Calculated properties

compound & space group & system & method & remark & formation energy [eV/atom] & lab value \\
\hline
NiTiGe & No. 62 & - & GGA-PBE & doubtful: it includes the strain energy of another functional's geometry & -0.64 & - \\
AgCuMg & No. 74 & - & r2SCAN meta-GGA & doubtful: it includes the strain energy of another functional's geometry & -0.04 & - \\
Pt5S7Se3 & P3m1 & - & MS2 & doubtful: it includes the strain energy of another functional's geometry & -0.32 & - \\
InGaAlP3 & C2221 & - & GGA-PBEsol & - & -0.38 & - \\
BiSbI₆ & No. 149 & two-dimensional crystal, 1 layer thick & r2SCAN+D3(BJ) & - & -0.65 & - \\
Ti₂CN & No. 59 & - & GGA-PBEsol & - & -1.46 & - \\
PtPd₃Ge₄ & No. 6 & - & GGA-PBE & - & -0.47 & - \\
BaNbMnAs2 & I-4m2 & - & PET-OMat-S (machine-learned potential) & - & -0.66 & - \\
Co₂AsSb & No. 8 & - & r2SCAN meta-GGA & doubtful: it includes the strain energy of another functional's geometry & -0.08 & - \\
GaInNSb & No. 156 & - & PBE+D4 & - & 0.10 & - \\
Sc4CN3 & Pm-3m & - & r2SCAN+D3(BJ) & - & -1.77 & - \\
Cd2HgSeTe2 & P3m1 & - & PBE+D3 & - & -0.36 & - \\
CoB & No. 62 & - & rVV10 & doubtful: it includes the strain energy of another functional's geometry & -0.33 & - \\
TaAs₂ & No. 12 & - & PET-OMAD-S (machine-learned potential) & - & -0.52 & - \\
Sn₃ZrS₈ & No. 10 & - & DFT-LDA & doubtful: it includes the strain energy of another functional's geometry & -0.76 & - \\
InS & No. 160 & two-dimensional crystal, 1 layer thick & LAK & doubtful: it includes the strain energy of another functional's geometry & -0.79 & - \\
ZrGa2-type Al₂Ti & - & - & RPBE & doubtful: it includes the strain energy of another functional's geometry & -0.43 & - \\
MgCdCaO3 & C2/m & - & rSCAN & doubtful: it includes the strain energy of another functional's geometry & -2.39 & - \\
CsGeI3 & P4/mbm & - & GGA-PBE & - & -0.96 & - \\
Pd₃Rb₂Se₄ & No. 70 & - & GGA-PBE & - & -0.73 & - \\
ZnPbTe₂ & No. 186 & - & PET-OMat-S+D3(BJ) (machine-learned potential) & - & -0.18 & - \\
zinc-blende InP & - & - & LAK & doubtful: it includes the strain energy of another functional's geometry & -0.47 & formation enthalpy -22 kcal/mol \\
TaWSSe3 & P3m1 & - & PBE+D3(BJ) & - & -0.74 & - \\
Ga₂In₄As₅P & No. 8 & - & GGA-PBEsol & doubtful: it relaxed to a cell whose proportions differ from the given one's by over 8% & -0.23 & - \\
GeSb2Te4 & R3m & - & DFT-LDA & doubtful: it includes the strain energy of another functional's geometry & -0.08 & GeSb2Te4 (layered tetradymite-like, R-3m): formation enthalpy -79.14 kJ/mol (298 K, silver-saturated, extrapolated from 455-505 K, EMF of galvanic cells) \\
Mg3ZnSi4O12 & C2 & - & r2SCAN+D3(BJ)-ATM & - & -2.88 & - \\
Y₄Mg₂GeSb₃ & No. 38 & - & r2SCAN+rVV10 & doubtful: it includes the strain energy of another functional's geometry & -0.92 & - \\
ZnMg₃TeSe₃ & No. 74 & - & optB88-vdW & doubtful: it includes the strain energy of another functional's geometry & -0.93 & - \\
Fe₂PCl & No. 99 & - & PET-OMat-S (machine-learned potential) & doubtful: it includes the strain energy of another functional's geometry & -0.14 & - \\
Y2Zn17 & R-3m & - & DFT-LDA & doubtful: it includes the strain energy of another functional's geometry & -0.26 & formation enthalpy -533 kJ/mol (298 K, Zn vapour pressure) \\
orthorhombic PdGe & - & - & GGA-PBEsol & - & -0.51 & - \\
Ga₄In₄As₇P & No. 6 & - & GGA-PBE & - & -0.28 & - \\